DFT results

| Compound | Symmetry | Method | Remark | Highest zone-center phonon frequency [cm-1] | measured |
|---|---|---|---|---|---|
| IrCuAl₂ | P4/mmm, no. 123 | PET-OMat-S (machine-learned potential) | without LO-TO splitting | 330 | - |
| HfTaNb₂C₄ | I4̄m2, no. 119 | GGA-PBEsol | without LO-TO splitting | 651 | - |
| MgZn₂Se₃ | I4̄m2, no. 119 | WC | without LO-TO splitting | 328 | - |
| WRuN | R3m, no. 160 | GGA-PBEsol | without LO-TO splitting | 539 | - |
| AuCu3-type ScIn₃ | - | GGA-PBEsol | without LO-TO splitting | 190 | - |
| rock salt KI | - | GGA-PBEsol | without LO-TO splitting | 99 | KI (Fm-3m): highest zone-centre phonon = 101 cm⁻¹ (film, far-infrared transmission) |
| Ga₂AlPSb₂ | I4̄m2, no. 119 | GGA-PBEsol | without LO-TO splitting | 352 | - |
| InP | - | GGA-PBEsol | without LO-TO splitting | 296 | highest zone-centre phonon = 308.2 cm⁻¹ (zincblende, 4.2 K, quoted from earlier work) |
| ZnO | F-43m | GGA-PBEsol | without LO-TO splitting | 385 | ZnO (P63mc): highest zone-centre phonon = 552 cm⁻¹ (the silent B1 mode, at 10 K, by inelastic neutron scattering, on a single crystal) |
| B2 ZnY | - | r²SCAN | without LO-TO splitting | 148 | - |
| zinc blende CdS | - | GGA-PBEsol | without LO-TO splitting | 232 | CdS (F-43m): highest zone-centre phonon = 246 cm⁻¹ (film, 4.1 nm, 100 K, in situ resonant Raman) |
| NaInO₂ | R3̄m, no. 166 | DFT-LDA | without LO-TO splitting | 488 | - |